1. MgY2Rh3 [P-3m1], (10-10) surface, 12.1 Å film: HISS (remark: doubtful) electronic density of states near the Fermi level (within about 0.2 eV) 0.218 states/eV per atom
2. B8 AlAs, aluminum-site bismuth, Bi doping level: 4.17%: LDA electronic density of states near the Fermi level (within about 0.4 eV) 0.246 states/eV per atom
3. TiRu4SiGe2 [Pmmm]: r2SCAN K_0 247 GPa
4. Ag2CuSnTe4 [I-42m], (100) surface, 15.3 Å film: HISS (remark: doubtful: it includes the strain energy of another functional's geometry) surface formation energy 0.45 J/m2
5. Ag2 Ge1 S3 [Cmc21, No. 36], Re_Ge defect, 16.7% Re doping: HSE06 calculated largest spacing between adjacent energy levels near the Fermi level 0.981 eV, calculated HOMO-LUMO energy gap ΔE_HL 0.981 eV, total magnetization of the cell 1 μ_B, maximum site-projected spin moment 0.535 μ_B [experiment: undoped Ag2 Ge1 S3 (Cmc21): band gap 2.04 eV (powder, UV-vis diffuse reflectance)]
6. Y3ScO [Pm-3m], neutral Sc interstitial, 35-atom cell, from the pure elements: r2SCAN E_form 3.24 eV
7. Cd2Zn2Se3Te [R3m], In substituting for Cd (site 1 of 2), 1 in 8: HSE06 (remark: doubtful: it includes the strain energy of another functional's geometry) energy of substitution 1.16 eV
8. AuCu3-type UIr3, (111)-oriented surface, 9.2 Å thick film: PBEsol vacuum work function 4.32 eV
9. Mo1 P4 Ta2 W1 [P-6m2, No. 187], (11-20)-oriented surface, 6.5 Å thick film: PBEsol surface formation energy 2.70 J/m2
10. TbPtSb [F-43m]: r2SCAN magnetic moment per atom 2.00 Bohr magnetons per atom
11. B1 Ga2 N3 [Imm2, No. 44], (100)-oriented surface, 4.4 Å thick film: HLE17 IP 6.50 eV
12. Ga2 Pt2 Zn1 [P4/mbm, No. 127], (100)-oriented surface, 13.9 Å thick film: r2SCAN electronic density of states near the Fermi level (within about 0.2 eV) 0.350 states/eV per atom
13. rock-salt ZrN, (001)-oriented surface, 20.5 Å thick film: PBEsol surface formation energy 1.61 J/m2
14. SrPtIn4 [Cmcm], (110) surface, 13.2 Å film: r²SCAN+SOC vacuum work function 3.53 eV
15. Fe6 Ga1 Si1 [P4/mmm, No. 123]: PET-OMat-S (machine-learned potential) formation energy per atom -0.19 eV per atom
16. As2 In4 P1 Sb1 [I-4, No. 82], C_As defect (site 2 of 2), substituted fraction x = 1/8: HSE06 energy of substitution 4.10 eV